First-principles data

Within DFT-LDA, K₂C₄N₄IBr (C2/m) (remark: doubtful: it includes the strain energy of another functional's geometry) is found to have an energy of mixing from KC2N2I and KC2N2Br in the C2/m structure of 0.678 meV/atom.
NaInS₂ (P3m1) was studied in DFT (PBEsol), where its volume equals 23.0 Å³ per atom. Experimentally, NaInS2 (R-3m) has a volume of 20.76 Å³/atom (diffraction).
ordered Mg₀.₅Zn₀.₅Se (I4̄2d) was studied in DFT-LDA, where its mean electron effective mass equals 0.14 electron masses.
PoTeSe₄ (P2/m) (+1.8% shear strain between [100] and [010]) was studied in rVV10, where its energy relative to the unstrained cell equals 0.700 meV/atom and its shear stress equals 0.423 GPa.
Within rigid-ion Morse (force field), orthorhombic tridymite (silica) (C222₁) (+1% biaxial strain in the (100) plane) is found to have a volume of 15.6 Å³ per atom. Experiment gives unstrained SiO2 (C2221) a volume of 15.08 Å³/atom (diffraction).
Within r2SCAN meta-GGA, BaCaOS (P63mc) (remark: doubtful) is found to have a hole mass (harmonic mean over directions) of 2.916 m_e.
Rb₂Li₂Cd₂Se₃S (C2) was studied in rMS-RPBEl, where its formation energy equals -1.03 eV per atom.
Within TASK, MgTlInCl4 (Cm) is found to have a mean electron effective mass of 0.84 electron masses.
zinc hexafluorostannate (Fm3̄m) was studied in DFT (PBEsol), where its shear modulus (Hill average) equals 32.52 GPa, its Young's modulus (Hill average) equals 86.84 GPa, its elastic constant C11 equals 188.1 GPa, its elastic constant C12 equals 37.79 GPa and its elastic constant C44 equals 17.09 GPa.
Ba2RuSnO6 (P4/mmm) was studied in HSE06 hybrid DFT, where its theoretical band gap equals 0.00 eV.
MgAgInSe₃ (Cm) was studied in TASK, where its theoretical band gap equals 1.39 eV.
NiAs-type magnesium selenide (P6₃/mmc) (+1.5% biaxial strain in the (0001) plane) was studied in AM05, where its volume equals 21.3 Å³ per atom.
Within PBEsol on HSE06 bands+SOC, LiMgInO₃ (Imm2) is found to have an electron mobility at 300 K (mean over directions) of 150.9 cm²/(V s).
Within r2SCAN meta-GGA, Ag₂UO₄ (I4/mmm) is found to have a theoretical smallest direct gap of 1.794 eV.
Within PET-OMAD-S (machine-learned potential), Cu2La2Sb2N (I4/mmm) is found to have a volume of 21.7 Å³ per atom.
Li₂BaSe₂ (I4/mmm) was studied in PBEsol+D3, where its volume equals 22.0 Å³ per atom.